Simulation summary

MACE-MPA-0 (machine-learned potential) gives Co3S4 [Fd-3m] an E_f of -0.44 eV/atom. In experiments on it, the formation enthalpy is -0.53 eV/atom (298 K, thermochemical tables).
MS2 gives cubic lead titanate (starting symmetry: Pmmm) an E_f of -2.48 eV/atom. In experiments on PbTiO3 (P4mm), the formation enthalpy is -1191 kJ/mol, or -2.468 eV/atom (single crystal, 298 K, Knudsen effusion mass spectrometry with DSC heat capacities).
DFT-r2SCAN gives fluorite-type PtAl2 [Fm-3m] an E_f of -0.98 eV/atom. Experiment gives it a formation enthalpy of -0.8706 eV/atom (quoted from the de Boer and Pretorius compilations).
rVV10 gives B2 Cd1 O6 Zr1 [R-3, No. 148] (remark: doubtful: it includes the strain energy of another functional's geometry) an E_f of -2.66 eV/atom.
DFT-PBEsol gives As5 In7 P1 Sb1 [R3m, No. 160] an E_f of -0.16 eV/atom.
PET-MAD-S 1.6 (machine-learned potential) predicts that h-boron nitride (P63/mmc starting geometry) (remark: doubtful: it includes the strain energy of another functional's geometry) has an E_f of -1.40 eV/atom. Experimentally, it has a formation enthalpy of -254.4 kJ/mol (hexagonal, 298 K).
PBE+U predicts that Co1 F7 Rb1 Sn1 [Cmcm, No. 63] has an E_f of -2.74 eV/atom.
DFT-PBE predicts that Ca2 O6 Sn1 Ta1 [P4/mmm, No. 123] has an E_f of -2.41 eV/atom.
PW91 gives Hf1 O4 Zr1 [P-4m2, No. 115] an E_f of -3.57 eV/atom.
vdW-DF-cx predicts that Cd5 S1 Se7 Zn3 [R3m, No. 160] has an E_f of -0.58 eV/atom.
DFT (LDA) gives Hf3 Se4 Te2 [P3m1, No. 156] an E_f of -1.16 eV/atom.
DFT-r2SCAN predicts that Pd2Si [P63/mmc] has an E_f of -0.48 eV/atom. In the lab, Pd2Si (P-62m) shows a formation enthalpy of -240 kJ/mol (298 K).